Simulation summary

InAlPAs (P3m1), -3% uniaxial strain along [1-100]
functional: HSE06
theoretical minimum direct energy gap: 1.962 eV

CsAgCl2 (P4/nmm)
functional: rSCAN
theoretical minimum direct energy gap: 3.025 eV

Bi$_{3}$ScSe$_{3}$Te$_{3}$ (R3m)
functional: vdW-DF-cx
theoretical minimum direct energy gap: 0.868 eV

KAs$_{4}$O$_{6}$Br (P6/mmm)
functional: LDA
theoretical minimum direct energy gap: 3.102 eV

BaPb$_{2}$F$_{6}$ (barium lead fluoride) (Immm)
functional: DD-r2SCANH
theoretical minimum direct energy gap: 8.119 eV

hexagonal cadmium(II) telluride, +1.5% biaxial strain in the (11-20) plane, other dimensions held
functional: PBEsol0
theoretical minimum direct energy gap: 1.733 eV
experiment: CdTe (P63mc): band gap = 1.47 eV (film, UV-Vis absorption)

PNO$_{2}$F$_{6}$ (C2/m), at 2 GPa
functional: HSE06+D3
theoretical minimum direct energy gap: 5.950 eV

SnGeS$_{4}$ (I-4), +4.5% biaxial strain in the (100) plane, other dimensions held
functional: sX-LDA
theoretical minimum direct energy gap: 2.804 eV
energy difference ΔE with respect to the unstrained lattice: 22.09 meV atom⁻¹
⟨σ$_{∥}$⟩ (tension positive): 2.571 GPa